We ran GLLB-SC on InAlN₂ (#156) and found that its theoretical band gap is 2.05 eV. When Al0.5In0.5N (alloy, wurtzite, P63mc) is measured, the optical gap is 2.56 eV (film, sputtered on sapphire, degenerate n-type 10^20-10^21 cm-3, Burstein-Moss shifted). When InBN2 (R3m) is calculated with PBE, the theoretical band gap is 0.78 eV. When CsCrCl3 (P63/mmc) (on the lattice of CsCuCl3) is calculated with PBE, the theoretical band gap is 0.00 eV. When WMo₂VS₈ (#44) is calculated with r2SCAN, the theoretical band gap is 0.00 eV. When CdTiSi₂O₇ (#5) is calculated with revPBE, the theoretical band gap is 2.83 eV. When CaCdPCl (#25) is calculated with HSE06, the theoretical band gap is 0.63 eV. When a nanosheet of MnTiCl₆ is calculated with HSEsol, the theoretical band gap is 2.35 eV. When RuZrTiN3 (P3m1) is calculated with LDA, the theoretical band gap is 0.00 eV. We ran HSE06 on MgGeSi2O6 (R3) and found that its theoretical band gap is 4.16 eV. We ran LDA on SnSi₅C₆ (#5) ((100) biaxial strain, ε∥ = +2.4%, ε⊥ = 0) and found that its theoretical band gap is 1.38 eV. We ran HSE06@PBE on InGaS₃ (#148) and found that its theoretical band gap is 1.09 eV. In the lab, InGaS3 (P61) shows a band gap of 2.73 eV (imaging spectroscopic ellipsometry). When rock-salt vanadium monocarbide (+0.8% biaxial strain parallel to (001)) is calculated with PBE, the theoretical band gap is 0.00 eV. Experimentally, unstrained VC (NaCl type, Fm-3m) has a band gap of 0 eV (a metal, no gap). When Ag4ClI3 (P3m1) (+1% uniaxial strain along [11-20]) is calculated with PBE0@PBE, the theoretical band gap is 2.83 eV. We ran LDA on AgGeF₆ (#2) (remark: doubtful) and found that its theoretical band gap is 0.00 eV. We ran HSE06@PBE on YGaAlN₃ (#8) (+0.75% uniaxial strain parallel to [001]) and found that its theoretical band gap is 3.78 eV. We ran PBE on KLiBr₃ (#167) and found that its theoretical band gap is 0.00 eV. We ran revPBE on Cr₂AlNbSe₆ (#146) (-0.75% biaxial strain parallel to (0001)) and found that its theoretical band gap is 0.00 eV. We ran HSE06@PBE on InNbO₂S₂ (#4) (+0.8% biaxial strain parallel to (001)) and found that its theoretical band gap is 2.77 eV. When Ti3IrSi4 (Pm) (-0.8% biaxial strain in the (001) plane) is calculated with PBEsol, the theoretical band gap is 0.00 eV. When TiNbCSi (R3m) (at 6 GPa) is calculated with LDA, the theoretical band gap is 0.00 eV. We ran HSE06@PBE on SD-Li₂PNO₂ (+1% biaxial strain parallel to (010)) and found that its theoretical band gap is 7.34 eV. We ran PBEsol on B2 MnZn (Pm-3m) (-3.6% biaxial strain in the (001) plane) and found that its theoretical band gap is 0.00 eV. We ran LDA on ScZnInO4 (R3m) (+4.5% shear strain between [0001] and [1-100]) and found that its theoretical band gap is 1.80 eV. When Ru₅CuAl₆ (#65) (-3.6% uniaxial strain parallel to [001]) is calculated with PBE, the theoretical band gap is 0.00 eV. We ran rev-vdW-DF2 on bcc elemental iron and found that its theoretical band gap is 0.00 eV. In the lab, it shows a band gap of 0 eV (a metal, no gap). When HfTi7N8 (P2/m) (-1.5% biaxial strain in the (100) plane) is calculated with LDA, the theoretical band gap is 0.00 eV. When BiGaO₃ (#12) is calculated with HSE06@PBE, the theoretical band gap is 2.61 eV. We ran LDA on AlSc2N3 (P-3m1) and found that its theoretical band gap is 0.30 eV. When SnGeSe₄ (#10) (+3% biaxial strain parallel to (100)) is calculated with LDA, the theoretical band gap is 0.00 eV. When TaNbCr2Al2C2 (P3m1) is calculated with LDA, the theoretical band gap is 0.00 eV. When MgZn₂O₃ (#44) (-2.4% uniaxial strain parallel to [001]) is calculated with HSE06@PBE, the theoretical band gap is 3.30 eV. Measurements on MgZn2O3 (alloy, P63mc) find a band gap of 3.99 eV (film, optical transmission). When Cs₂SnBr₃I₃ (#160) (-2% biaxial strain parallel to (112̄0)) is calculated with HSE06@PBE, the theoretical band gap is 1.33 eV. Measurements on unstrained Cs2SnBr3I3 (cubic, Fm-3m) find a band gap of 1.43 eV.